Simulation summary

scandium cobalt niobium oxide (Sc2CoNbO6) in No. 12 by SevenNet-l3i5 (machine-learned potential) → bulk modulus K 89 GPa
SnGe3Se4 in No. 6 by LDA → bulk modulus K 39 GPa
CaF2 in Fm-3m by WC → bulk modulus K 86 GPa [observed: bulk modulus = 86 GPa (from measured single-crystal elastic constants)]
CoPt3Si8 in Cmmm by MACE-MPA-0 (machine-learned potential) → bulk modulus K 151 GPa
Ag2GaSn in P-6m2 by PET-MAD-S 1.6 (machine-learned potential) → bulk modulus K 66 GPa
Pd4Ni2Ge2Si in No. 6 by PET-OMat-S (machine-learned potential) → bulk modulus K 146 GPa
body-centered cubic lithium, relaxed from bcc by r2SCAN → bulk modulus K 13 GPa [observed: bulk modulus = 11.5 GPa (compressibility)]
L12 Co3Nb by PBEsol → bulk modulus K 263 GPa
CaSrHf2O6 in P4/mmm, at 3 GPa by PET-OMat-S (machine-learned potential) → bulk modulus K 177 GPa
SnO2 in R32 by LDA → bulk modulus K 26 GPa [observed: SnO2 (P42/mnm): bulk modulus = 205 GPa]
scandium titanium bismuth oxide (Sc2TiBiO6) in No. 146 by MACE-MPA-0 (machine-learned potential) → bulk modulus K 137 GPa
Sc-Ta-Mo compound ScTaMo2 in No. 10 by PET-OMAD-S (machine-learned potential) → bulk modulus K 165 GPa
As2SeTe2 in No. 160 by PET-OMAD-S+D3(BJ) (machine-learned potential) → bulk modulus K 60 GPa
In2TeSe in No. 156 by MACE-MPA-0+D3(BJ) (machine-learned potential) → bulk modulus K 22 GPa
SrGdCu10 in P6/mmm by SevenNet-0 (machine-learned potential) → bulk modulus K 96 GPa
La-Ag-Mg-In compound La2Ag4MgIn in No. 123 by PET-MAD-S 1.6 (machine-learned potential) → bulk modulus K 61 GPa
Al3PAs2 in No. 119, in the unit cell of Ga3PAs2 by SevenNet-l3i5 (machine-learned potential) → bulk modulus K 72 GPa
yttrium indium gallium oxide (YIn2GaO6) in No. 146 by PBE → bulk modulus K 147 GPa
hafnium zirconium vanadium oxide (Hf2ZrVO8) in No. 65 by PET-OMat-S (machine-learned potential) → bulk modulus K 205 GPa
titanium dioxide in No. 180 by PBE → bulk modulus K 77 GPa [observed: TiO2 (rutile, P42/mnm): bulk modulus = 211.5 GPa (adiabatic)]
Al2Ga3As2Sb3 in No. 44 by PET-MAD-S 1.6+D3(BJ) (machine-learned potential) → bulk modulus K 58 GPa
Pd3CoGe2Si2 in No. 6 by PET-OMat-S (machine-learned potential) → bulk modulus K 141 GPa
potassium mercury antimonide (KHgSb) in No. 194 by PBEsol → bulk modulus K 25 GPa
GaAlAsBi in No. 24 by PBEsol → bulk modulus K 54 GPa
silver vanadium antimonide (AgV2Sb3) in No. 115 by PET-OMat-S (machine-learned potential) → bulk modulus K 98 GPa
simple cubic germanium in No. 221 by PBEsol → bulk modulus K 79 GPa [observed: Ge (diamond cubic, Fd-3m): bulk modulus = 75.8 GPa]
SnSi4C5 in No. 82 by MACE-MPA-0 (machine-learned potential) → bulk modulus K 189 GPa
Ti2N2O in Cmc21 by SevenNet-0 (machine-learned potential) → bulk modulus K 43 GPa
Sn3Ge8C in No. 6 by PET-OMat-S (machine-learned potential) → bulk modulus K 54 GPa
Eu-Ag compound EuAg3 in No. 225 by PET-OMat-S (machine-learned potential) → bulk modulus K 50 GPa
Ru2GeSi in No. 123 by PET-OMat-S (machine-learned potential) → bulk modulus K 226 GPa
Pt-Cu compound PtCu5 in No. 164 by MACE-MPA-0 (machine-learned potential) → bulk modulus K 153 GPa